Calculated properties

DFT-r2SCAN gives ordered V₄Mo₀.₅W₀.₅Al in No. 139 a calculated bandgap energy of 0.00 eV. DFT-PBEsol gives RuCo₂NiSi₈ in No. 123 (biaxial ε∥ = +3%, (001) plane) a phonon-limited in-plane resistivity ρab at room temperature of 36.95 micro-ohm cm, a c-axis resistivity due to electron-phonon scattering at room temperature of 44.37 micro-ohm cm, a λe-ph of 0.950 and a conduction-electron mean free path at room temperature of 3.632 nm. DFT-HSE06 gives InAl₂SbAs₂ in No. 156 (remark: doubtful: it includes the strain energy of another functional's geometry) a formation energy from the elements of -0.40 eV atom⁻¹. DFT-r2SCAN gives HfTa₂N in No. 129 a DOS within ~0.2 eV of EF of 0.604 states/eV per atom. rVV10 gives bismuthinite (bismuth(III) sulfide) (biaxial ε∥ = +1.5%, (100) plane) a ΔE vs. the undeformed cell of 2.767 meV atom⁻¹ and an average in-plane stress (tensile positive) of 1.108 GPa. DFT-PBEsol predicts that KAs3 in I4/mcm has a formation energy from the elements of 0.25 eV atom⁻¹. r²SCAN+SOC predicts that NbCu2 in I4/mmm has a DOS within ~0.2 eV of EF of 0.765 states/eV per atom. BEEF-vdW gives SnHfV2S8 in P2/m (on the lattice of SnHfNb2S8) a DOS within ~0.4 eV of EF of 0.568 states/eV per atom, an electron spin polarization in an energy window around EF of 71.88 % and a maximum atom-resolved spin moment of 1.221 Bohr magnetons. optB88-vdW predicts that rubidium dichloroiodide in No. 194 has a formation energy from the elements of -1.36 eV atom⁻¹. Experimentally, RbICl2 (Pnma) has a formation enthalpy of -491.3 kJ/mol (powder, reaction calorimetry with aqueous silver nitrate). DFT-HSE06 gives Cd₂SnS₂Te in No. 156 (in the unit cell of Pb₂SnS₂Te) a calculated smallest valence-to-conduction band gap at the same k-point of 0.520 eV. DFT-PBEsol gives ordered Ta₀.₅Nb₀.₅Pd in No. 99 an elastic modulus C13 of 165.8 GPa, an elastic modulus C33 of 304.5 GPa, an elastic modulus C44 of 109.1 GPa and a Poisson's ratio (Voigt–Reuss–Hill average) of 0.398. DFT-r2SCAN predicts that Ti₂As in No. 129 (in the unit cell of Sc₂As) has a lowest q = 0 optical phonon frequency ν_opt (minus sign if imaginary) of -105.7 cm^-1. DFT-r2SCAN predicts that Al₅P₂AsN₂ in No. 119 (at p = 6 GPa) has a lowest q = 0 optical phonon frequency ν_opt (minus sign if imaginary) of 79.01 cm^-1, an orientationally averaged electronic relative permittivity εr,∞ of 7.074 and a n_avg (long-wavelength limit, mean over directions) of 2.660. DFT-PBEsol gives Ni3As2O8 in P-1 a magnetization M of 0.31 μB/atom. DFT-HSE06 predicts that KRhTe2 in P-3m1 has a calculated bandgap energy of 0.97 eV. DFT-PBEsol gives RbLiMgS₂ in No. 119 a static relative permittivity of 9.4.